crystal & space group & system & functional & remark & mean atomic volume [A^3/atom] & experimental value \\
\hline
ruthenium bismuth oxide RuBi$_2$O$_6$ & C2/m & (100) in-plane biaxial strain of +0.8% & GGA-PBEsol & - & 13.2 & - \\
filled skutterudite CaRu$_4$Sb$_{12}$ & - & - & GGA-PBEsol & - & 23.5 & - \\
Cs2NaP & P63/mmc & - & BLYP+D3(BJ) & - & 36.9 & - \\
Mg$_2$ZnS$_2$Se & I4mm & - & GGA-PBEsol & - & 17.8 & - \\
intermetallic Fe$_7$Pt & P4/mmm & - & EAM (force field) & - & 11.6 & - \\
intermetallic IrCu$_6$ & R$\bar{3}$m & uniaxial strain ε = +0.5% along [0001] & GGA-PBEsol & - & 11.9 & - \\
CrIn$_2$Se$_2$S$_2$ & Imma & NM calculation & GGA-PBEsol & - & 22.0 & - \\
delafossite CuAlO$_2$ & R$\bar{3}$m & uniaxial strain ε = -1% along [0001] & r²SCAN & - & 9.8 & unstrained CuAlO2 (R-3m): volume 10.04 Å³/atom (diffraction) \\
cobalt aluminum silicide Co$_5$Al$_4$Si & P4/mmm & - & DFT-LDA & doubtful & 10.7 & - \\
potassium cadmium chloride K$_4$CdCl$_6$ & R$\bar{3}$c & (0001) in-plane biaxial strain of +3% & GGA-PBEsol & - & 29.2 & unstrained K4CdCl6 (R-3c): volume 28.41 Å³/atom (diffraction) \\
C6H16ClN & P31c & at 2 GPa & rVV10 & - & 7.5 & C6H16ClN (P31c) at ambient pressure: volume 8.60 Å³/atom (120 K, diffraction) \\
intermetallic Nb$_2$FeCo$_2$ & Immm & - & SevenNet-l3i5 (machine-learned potential) & - & 13.9 & - \\
chromium nickel sulfide CrNi$_2$S$_4$ & P$\bar{1}$ & - & GGA-PBEsol & not the ground state & 14.2 & - \\
Sc$_5$SiSe$_4$S & C2/m & (001) in-plane biaxial strain of -3% & PET-OMAD-S (machine-learned potential) & - & 19.9 & - \\
iron cobalt selenide FeCoSe$_3$ & Cmc2$_1$ & - & r²SCAN & - & 15.8 & - \\
TiGeO$_4$ & Cmmm & - & SevenNet-0 (machine-learned potential) & - & 10.3 & - \\